NbMoSSe3 (P3m1), +2% uniaxial strain along [1-100], other dimensions held
functional: GFN1-xTB (tight binding)
density of states within about 0.2 eV of the Fermi level: 0.795 states/eV per atom
energy relative to the unstrained cell: 2.555 meV/atom
uniaxial stress, positive in tension: 2.067 GPa

Fe$_2$CoAl intermetallic (No. 123), +4.5% shear strain between [110] and [001]
functional: LAK
density of states within about 0.2 eV of the Fermi level: 0.753 states/eV per atom
mean Fermi velocity: 3.015 10⁵ m/s
spin polarisation near the Fermi level: -63.31 %
largest spin moment on one atom: 2.627 μB

SnMoSe4 (P2/m), on the lattice of SnMoS4
functional: DFT-PBE
density of states within about 0.2 eV of the Fermi level: 0.553 states/eV per atom

Ti$_3$Ta$_2$Cu$_5$ intermetallic (No. 156)
functional: LDA+SOC
density of states within about 0.2 eV of the Fermi level: 1.000 states/eV per atom

TaTiCN (P4/mmm)
functional: TPSS
density of states within about 0.2 eV of the Fermi level: 0.346 states/eV per atom
mean Fermi velocity: 7.950 10⁵ m/s

tin tantalum germanide Sn$_4$TaGe$_3$ (No. 156)
functional: rSCAN
density of states within about 0.2 eV of the Fermi level: 0.562 states/eV per atom

tantalum gallium phosphide TaGaP (No. 189), +1% uniaxial strain along [0001]
functional: DFT-PBEsol
density of states within about 0.2 eV of the Fermi level: 0.474 states/eV per atom
energy relative to the unstrained cell: 0.491 meV/atom
uniaxial stress, positive in tension: 1.160 GPa

CoNi intermetallic (No. 166)
functional: DFT-r2SCAN
density of states within about 0.2 eV of the Fermi level: 1.006 states/eV per atom
mean Fermi velocity: 3.788 10⁵ m/s
spin polarisation near the Fermi level: -73.76 %
largest spin moment on one atom: 1.875 μB
lab value: CoNi (alloy, Fm-3m): ordered moment 1.8 μB (for Co, neutron diffuse scattering)

LiPt$_2$Sn intermetallic (No. 194), +0.75% biaxial strain in the (0001) plane
functional: DFT-r2SCAN
remark: doubtful
density of states within about 0.2 eV of the Fermi level: 0.360 states/eV per atom

HgCePd (P-62m)
functional: DFT-PBEsol
density of states within about 0.2 eV of the Fermi level: 2.623 states/eV per atom
spin polarisation near the Fermi level: 50.37 %
largest spin moment on one atom: 0.390 μB

GeReS$_2$Se$_2$ (No. 156), on the lattice of PdReS2Se2
functional: RPBE
density of states within about 0.2 eV of the Fermi level: 0.505 states/eV per atom
spin polarisation near the Fermi level: 55.94 %
largest spin moment on one atom: 0.665 μB

calcium titanium niobium oxide Ca$_2$TiNbO$_6$ (No. 123), on the lattice of Sr2TiNbO6
functional: DFT (LDA)
density of states within about 0.2 eV of the Fermi level: 0.202 states/eV per atom

rock-salt ZrC (Fm-3m)
functional: SCAN
density of states within about 0.2 eV of the Fermi level: 0.132 states/eV per atom

white tin (tin)
functional: revTPSS
density of states within about 0.2 eV of the Fermi level: 0.460 states/eV per atom
mean Fermi velocity: 13.13 10⁵ m/s

TiAl (titanium aluminide) (No. 187)
functional: DFT-PBE
density of states within about 0.2 eV of the Fermi level: 1.241 states/eV per atom
mean Fermi velocity: 2.954 10⁵ m/s
largest spin moment on one atom: 0.064 μB

ZrNbMo$_2$ intermetallic (No. 10)
functional: vdW-DF-cx
density of states within about 0.2 eV of the Fermi level: 1.068 states/eV per atom

calcium gallium hydride CaGa$_2$H$_2$ (No. 164), on the lattice of BaGa2H2
functional: DFT-r2SCAN
density of states within about 0.2 eV of the Fermi level: 0.043 states/eV per atom

MgCuAsBr (No. 123)
functional: PBEsol+D3(BJ)
density of states within about 0.2 eV of the Fermi level: 0.601 states/eV per atom
mean Fermi velocity: 4.460 10⁵ m/s

titanium ruthenium carbide TiRuC (No. 189)
functional: DFT-PBE
density of states within about 0.2 eV of the Fermi level: 0.628 states/eV per atom

Ge2PbC3 (P3m1), -2.25% uniaxial strain along [0001]
functional: TPSS
density of states within about 0.2 eV of the Fermi level: 0.133 states/eV per atom

CuO (P42/mmc)
functional: DFT-PBE
density of states within about 0.2 eV of the Fermi level: 0.560 states/eV per atom
mean Fermi velocity: 2.939 10⁵ m/s

CaPd2Si2 (I4/mmm)
functional: DFT-PBE
density of states within about 0.2 eV of the Fermi level: 0.554 states/eV per atom
Drude plasma energy (mean over directions): 5.153 eV
Drude plasma energy (in the basal plane): 5.033 eV
Drude plasma energy (along c): 5.385 eV
resistivity times mean free path, ρλ (mean over directions): 11.13 10⁻¹⁶ Ω m²
resistivity times mean free path, ρλ (in the basal plane): 10.85 10⁻¹⁶ Ω m²

lead germanide PbGe$_9$ (No. 44)
functional: DFT-PBEsol
density of states within about 0.2 eV of the Fermi level: 0.063 states/eV per atom

CdSiSe$_2$ (No. 187), -3% uniaxial strain along [0001], other dimensions held
functional: DFT (LDA)
remark: doubtful
density of states within about 0.2 eV of the Fermi level: 0.329 states/eV per atom

niobium molybdenum sulfide NbMoS$_4$, two-dimensional crystal
functional: GFN1-xTB (tight binding)
density of states within about 0.2 eV of the Fermi level: 0.811 states/eV per atom

L12 LaTl$_3$
functional: DFT (LDA)
density of states within about 0.2 eV of the Fermi level: 0.542 states/eV per atom
mean Fermi velocity: 6.232 10⁵ m/s

EuCd intermetallic (No. 166)
functional: DFT-PBEsol
remark: doubtful
density of states within about 0.2 eV of the Fermi level: 1.685 states/eV per atom
spin polarisation near the Fermi level: 48.37 %

B2 ruthenium aluminide, +1.2% biaxial strain in the (001) plane
functional: WC
density of states within about 0.2 eV of the Fermi level: 0.783 states/eV per atom
mean Fermi velocity: 5.605 10⁵ m/s

B2 cobalt monosilicide, at 1.5 GPa
functional: DFT-PBE
density of states within about 0.2 eV of the Fermi level: 0.816 states/eV per atom
mean Fermi velocity: 2.621 10⁵ m/s
spin polarisation near the Fermi level: -58.36 %
largest spin moment on one atom: 0.627 μB

Cu5AuSn2 (Amm2), +1% biaxial strain in the (010) plane
functional: DFT (LDA)
density of states within about 0.2 eV of the Fermi level: 0.248 states/eV per atom

IrSi (iridium monosilicide) (No. 221)
functional: DFT-r2SCAN
density of states within about 0.2 eV of the Fermi level: 1.093 states/eV per atom

AgFeOTe (No. 160)
functional: SCAN
remark: not the ground state
density of states within about 0.2 eV of the Fermi level: 0.494 states/eV per atom
mean Fermi velocity: 4.751 10⁵ m/s
spin polarisation near the Fermi level: -47.94 %
largest spin moment on one atom: 3.762 μB